r²SCAN run on monoclinic InLaAu2Zn2 (C2/m) finished: volumetric mass density = 10.26 g cm⁻³, ⟨dNN⟩ = 2.780 Å, lattice constant a = 7.810 Å, b-axis lattice constant = 4.509 Å, length of lattice vector c = 7.156 Å, conventional unit-cell parameter β = 90.01 degrees
HSE run on orthorhombic PbHg3Se3Te (Pmm2) finished: volumetric mass density = 7.273 g cm⁻³, ⟨dNN⟩ = 2.734 Å, lattice constant a = 4.506 Å, b-axis lattice constant = 9.218 Å, length of lattice vector c = 6.450 Å, ⟨d⟩ from the Hg site to its 4 NNs = 2.742 Å
r²SCAN run on hexagonal InNbCN (P-6m2) finished: volumetric mass density = 8.012 g cm⁻³, ⟨dNN⟩ = 2.258 Å, lattice constant a = 3.169 Å, length of lattice vector c = 11.14 Å, ⟨d⟩ from the In site to its 6 NNs = 2.362 Å
r²SCAN run on Cu2InBO4 (I-4) finished: volumetric mass density = 6.138 g cm⁻³, ⟨dNN⟩ = 1.712 Å, lattice constant a = 4.470 Å, length of lattice vector c = 8.578 Å, average O-site bond length (first coordination sphere) = 1.485 Å
r²SCAN run on orthorhombic HfTi2Fe3Ir3Ga3 (Imm2) finished: volumetric mass density = 12.45 g cm⁻³, ⟨dNN⟩ = 2.576 Å, lattice constant a = 4.257 Å, b-axis lattice constant = 12.77 Å, length of lattice vector c = 6.027 Å, ⟨d⟩ from the Ir site to its 14 NNs = 2.781 Å
GGA-PBEsol run on tetragonal FeAu5Ag2 (I4/mmm) finished: volumetric mass density = 15.98 g cm⁻³, ⟨dNN⟩ = 2.818 Å, lattice constant a = 4.019 Å, length of lattice vector c = 16.17 Å, ⟨d⟩ from the Fe site to its 12 NNs = 2.821 Å
r2SCAN+rVV10 run on SnWSSe3 (Pm) finished: volumetric mass density = 6.694 g cm⁻³, ⟨dNN⟩ = 2.517 Å, lattice constant a = 5.898 Å, b-axis lattice constant = 3.553 Å, length of lattice vector c = 6.774 Å, conventional unit-cell parameter β = 92.71 degrees
r2SCAN+rVV10 run on cubic AuSnBi (F-43m) finished: volumetric mass density = 10.86 g cm⁻³, ⟨dNN⟩ = 2.965 Å, lattice constant a = 6.846 Å, minimum nearest-neighbour distance for Au = 2.965 Å
r²SCAN run on cubic double perovskite Sr2WCdO6 (Fm-3m) finished: volumetric mass density = 6.771 g cm⁻³, ⟨dNN⟩ = 2.138 Å, lattice constant a = 8.226 Å, ⟨d⟩ from the W site to its 6 NNs = 1.907 Å
r²SCAN run on V5NiSi2 (P-4m2) finished: volumetric mass density = 6.181 g cm⁻³, ⟨dNN⟩ = 2.375 Å, lattice constant a = 4.603 Å, length of lattice vector c = 4.686 Å, ⟨d⟩ from the Ni site to its 14 NNs = 2.693 Å
r²SCAN run on spinel CuRh2S4 finished: volumetric mass density = 5.604 g cm⁻³, ⟨dNN⟩ = 2.300 Å, lattice constant a = 9.805 Å, ⟨d⟩ from the S site to its 4 NNs = 2.344 Å [expt.: density = 5.48 g/cm³ (cuprorhodisite), a = 9.79 Å (spinel)]
r²SCAN run on monoclinic TaO2 (P2_1/c) finished: volumetric mass density = 10.11 g cm⁻³, ⟨dNN⟩ = 1.970 Å, lattice constant a = 5.685 Å, b-axis lattice constant = 4.852 Å, length of lattice vector c = 5.689 Å, conventional unit-cell parameter β = 116.9 degrees [expt.: TaO2 (tetragonal, rutile-related): density = 10.4 g/cm³]
r²SCAN run on Ga3B3P2Sb4 (Cm) finished: volumetric mass density = 5.424 g cm⁻³, ⟨dNN⟩ = 2.211 Å, lattice constant a = 6.681 Å, b-axis lattice constant = 11.62 Å, length of lattice vector c = 6.551 Å, conventional unit-cell parameter β = 107.9 degrees
r²SCAN run on rhombohedral Cd5Hg2S7 (R3m) finished: volumetric mass density = 5.490 g cm⁻³, ⟨dNN⟩ = 2.551 Å, lattice constant a = 4.174 Å, length of lattice vector c = 71.43 Å, ⟨d⟩ from the S site to its 4 NNs = 2.554 Å
HSE run on tetragonal Y2NiO4 (I4/mmm) finished: volumetric mass density = 6.003 g cm⁻³, ⟨dNN⟩ = 2.027 Å, lattice constant a = 5.330 Å, b-axis lattice constant = 5.330 Å, length of lattice vector c = 11.71 Å, ⟨d⟩ from the Y site to its 9 NNs = 2.541 Å
r²SCAN run on HfZrAg (P4/mmm) finished: volumetric mass density = 10.04 g cm⁻³, ⟨dNN⟩ = 3.011 Å, lattice constant a = 3.231 Å, length of lattice vector c = 11.96 Å, minimum nearest-neighbour distance for Ag = 2.988 Å
r²SCAN run on tetragonal Fe5Ga7 (I4mm) finished: volumetric mass density = 6.946 g cm⁻³, ⟨dNN⟩ = 2.445 Å, lattice constant a = 7.895 Å, length of lattice vector c = 5.885 Å, average Ga-site bond length (first coordination sphere) = 2.632 Å
r²SCAN run on quartz (SiO2) (P3_221) finished: volumetric mass density = 2.637 g cm⁻³, ⟨dNN⟩ = 1.612 Å, lattice constant a = 4.920 Å, length of lattice vector c = 5.415 Å, minimum nearest-neighbour distance for Si = 1.612 Å [expt.: density = 2.65 g/cm³ (β-quartz (low-temperature, trigonal), 298 K), a = 4.914, c = 5.405 Å (α-quartz)]
GGA-PBEsol run on ZrRuMnAl (F-43m), +1.6% uniaxial strain along [001] finished: volumetric mass density = 7.676 g cm⁻³, ⟨dNN⟩ = 2.681 Å, min. Al–1NN distance = 2.681 Å, longest Al bond length in the first coordination shell = 2.681 Å, average strain perpendicular to the loading direction = -0.536 %
r²SCAN run on LiCu4S4 (P-3m1) finished: volumetric mass density = 4.535 g cm⁻³, ⟨dNN⟩ = 2.260 Å, lattice constant a = 3.778 Å, length of lattice vector c = 11.53 Å, ⟨d⟩ from the Li site to its 12 NNs = 2.828 Å
r²SCAN run on MnAs2O6 (P-31m) finished: volumetric mass density = 5.308 g cm⁻³, ⟨dNN⟩ = 1.878 Å, lattice constant a = 4.815 Å, length of lattice vector c = 4.686 Å, ⟨d⟩ from the As site to its 6 NNs = 1.837 Å [expt.: a = 4.796, c = 4.692 Å (neutron powder diffraction)]
r²SCAN run on monoclinic Ni8SbP2 (C2/m) finished: volumetric mass density = 8.353 g cm⁻³, ⟨dNN⟩ = 2.213 Å, lattice constant a = 6.696 Å, b-axis lattice constant = 9.933 Å, length of lattice vector c = 4.071 Å, conventional unit-cell parameter β = 106.4 degrees
r²SCAN run on orthorhombic La2MnO4 (Fmmm) finished: volumetric mass density = 6.702 g cm⁻³, ⟨dNN⟩ = 2.144 Å, lattice constant a = 5.538 Å, b-axis lattice constant = 5.540 Å, length of lattice vector c = 12.81 Å, ⟨d⟩ from the Mn site to its 4 NNs = 1.958 Å
HSE run on orthorhombic GeSi6C7 (Imm2) finished: volumetric mass density = 3.681 g cm⁻³, ⟨dNN⟩ = 1.885 Å, lattice constant a = 3.094 Å, b-axis lattice constant = 21.67 Å, length of lattice vector c = 4.376 Å, ⟨d⟩ from the Ge site to its 4 NNs = 1.955 Å